Simulation summary

GFN1-xTB (tight binding) gives CSi9 (space group R3m) a volume of 19.8 Å³ per atom.

PW91 gives zeta-FeZn13 a volume of 13.9 Å³ per atom. Experiment gives it a volume of 14.66 Å³/atom (293 K, diffraction).

PET-OMAD-S (machine-learned potential) gives rutile hafnium dioxide a volume of 12.4 Å³ per atom. In the lab, HfO2 (P21/c) shows a volume of 11.53 Å³/atom (diffraction).

PET-OMat-S (machine-learned potential) predicts that S3SnSr (space group Amm2, #38) (at a pressure of 3 GPa) has a volume of 24.3 Å³ per atom.

SevenNet-0 (machine-learned potential) predicts that hexagonal La2O3 (space group P-3m1) (-0.5% biaxial strain in the (0001) plane) has a volume of 16.6 Å³ per atom. Experimentally, unstrained La2O3 (Ia-3) has a volume of 18.62 Å³/atom (diffraction).

DFT-PBE predicts that CoPd (space group R-3m) has a volume of 13.4 Å³ per atom.

PBE+D3(BJ) gives Janus PtSSe (space group P3m1, #156) a volume of 18.4 Å³ per atom.

DFT (LDA) gives zinc silicon nitride (ZnSiN2) (space group P-6m2, #187) (at a pressure of 6 GPa) a volume of 10.7 Å³ per atom.

PBEsol+U predicts that chalcopyrite copper gallium selenide (at a pressure of 1 GPa) has a volume of 21.2 Å³ per atom. Experimentally, CuGaSe2 (I-42d) at ambient pressure has a volume of 21.76 Å³/atom (293 K, diffraction).

CHGNet 0.3.0 (machine-learned potential) gives MoCrSi2 (space group P21) a volume of 13.4 Å³ per atom.

MACE-MPA-0 (machine-learned potential) gives ordered RuGe0.5Si0.5 (space group P4/mmm, #123) (biaxially strained by +2% in the (110) plane) a volume of 13.4 Å³ per atom.

PET-OMAD-S (machine-learned potential) gives Ag2PbSnTe4 (space group I-4, #82) (biaxially strained by +1.6% in the (001) plane) a volume of 36.0 Å³ per atom.

revPBE gives wurtzite zinc(II) sulfide (biaxially strained by -3.6% in the (11-20) plane) a volume of 19.8 Å³ per atom. Experiment gives unstrained ZnS (P63mc) a volume of 19.81 Å³/atom (diffraction).

DFT (r2SCAN) predicts that Na2NbO6Ta (space group R3, #146) (biaxially strained by +2% in the (0001) plane) has a volume of 12.2 Å³ per atom.

DFT (r2SCAN) predicts that Ca2NaO10Ta3 (space group P4/mmm, #123) has a volume of 14.1 Å³ per atom.

PET-OMAD-S (machine-learned potential) gives C2TaV (space group P-6m2, #187) (at a pressure of 3 GPa) a volume of 9.7 Å³ per atom.

MACE-MPA-0 (machine-learned potential) predicts that HfNb2O9Pb3 (space group Cmmm, #65) (biaxially strained by -2% in the (001) plane) has a volume of 13.8 Å³ per atom.

MEAM (force field) predicts that α-chromium metal has a volume of 12.0 Å³ per atom. In experiments on it, the volume is 11.99 Å³/atom (diffraction).

MACE-MPA-0+D3(BJ) (machine-learned potential) gives stannite-type Cu2HgSe4Sn a volume of 24.4 Å³ per atom. When Cu2HgSe4Sn (I-42m) is measured, the volume is 24.25 Å³/atom (diffraction).

TPSS predicts that C2TaZr (space group P4/mmm, #123) has a volume of 12.0 Å³ per atom.

rigid-ion Morse (force field) predicts that Ba2O9SrTi3 (space group P-3m1, #164) (under uniaxial strain of -3% in the [11-20] direction) has a volume of 12.4 Å³ per atom.

PW91 gives Ga2InN3 (space group Cm, #8) (under uniaxial strain of -3% in the [010] direction) a volume of 13.1 Å³ per atom.

PET-MAD-S 1.6 (machine-learned potential) predicts that CdGa2S4 (space group I-4) has a volume of 22.8 Å³ per atom. Measurements on it find a volume of 22.37 Å³/atom (diffraction).

rigid-ion Morse (force field) gives Ba2O6SnTi (space group Pmm2, #25) (remark: doubtful) a volume of 13.4 Å³ per atom.